DFT results

Calculations on L12 TaCo3 in Pm-3m with LAK yield a V/N of 12 Å³/atom. As measured, it has a volume of 12.36 Å³/atom (diffraction).
Calculations on rhombohedral Na<sub>4</sub>ZnAs<sub>2</sub> in R-3m, #166 ((0001)-plane biaxial strain: -1.6%) with DFT-PBEsol (remark: without LO-TO splitting) yield a highest phonon wavenumber at q = 0 (without LO–TO splitting) of 333 cm^-1.
Calculations on orthorhombic In<sub>3</sub>AlAs<sub>2</sub>Sb<sub>2</sub> in Pmm2, #25 (+3% uniaxial strain parallel to [010]) with PET-OMAD-S (machine-learned potential) (remark: without LO-TO splitting) yield a highest phonon wavenumber at q = 0 (without LO–TO splitting) of 311 cm^-1.
With PET-MAD-S 1.6 (machine-learned potential), we obtain for orthorhombic TiMo<sub>5</sub>AlAg in Pmm2, #25 a Hill shear modulus of 113.5 GPa, an E<sub>Hill</sub> of 280.7 GPa, a Poisson's ratio ν<sub>H</sub> in the Hill approximation of 0.237, a speed of sound (longitudinal, polycrystalline) of 6.086 km s⁻¹, a polycrystalline transverse sound velocity of 3.574 km s⁻¹ and a Debye temperature Θ<sub>D</sub> from the average sound velocity of 473.3 K.
With DFT-r2SCAN, we obtain for rhombohedral SrAg<sub>2</sub>Se<sub>2</sub> in R-3m, #166 a directional harmonic mean hole mass ⟨1/m<sub>h</sub>*⟩⁻¹ of 0.190 m₀ and a total-energy difference E − E_P-3m1 of 69.53 meV/atom.
With DFT-PBEsol, we obtain for orthorhombic In<sub>3</sub>Al<sub>2</sub>P<sub>4</sub>Sb in Imm2, #44 (+1.6% uniaxial strain parallel to [100]) (remark: without LO-TO splitting) a highest phonon wavenumber at q = 0 (without LO–TO splitting) of 394 cm^-1.
Calculations on rhombohedral ZrTi<sub>3</sub>Mo<sub>6</sub>Cr<sub>2</sub> in R3m, #160 with DFT-PBEsol yield a V/N of 16 Å³/atom.
With DFT (LDA), we obtain for tetragonal PtCu<sub>2</sub>In in I-4m2, #119 a formation enthalpy of -0.2 eV per atom.
With DFT-r2SCAN, we obtain for B2 FeV (remark: doubtful) an a of 2.939 Å, a ρ of 6.983 g/cm3, an average nearest-neighbor distance of 2.545 Å, a distance from vanadium to the closest atom in its first coordination shell of 2.545 Å and a d<sub>max</sub> from V to its first coordination shell of 2.545 Å. In the lab, it shows a = 2.91 Å (295 K, experimental value quoted from the Pearson database).
Calculations on cubic CH<sub>4</sub> (methane) in I-43m, #217 (0.5 GPa) with vdW-DF-C09 (remark: without LO-TO splitting) yield a highest phonon wavenumber at q = 0 (without LO–TO splitting) of 3033 cm^-1.
With DFT-HSE06, we obtain for AgIn2AsS2 in I-4m2 a computed bandgap energy of 0.8 eV.
Calculations on tetragonal Pt<sub>4</sub>Al in I4/m, #87 with DFT-PBEsol yield a N(E) within ~0.4 eV of E<sub>F</sub> of 0.903 states/eV per atom and a highest Γ-point phonon frequency of the simulation cell of 236.6 cm^-1.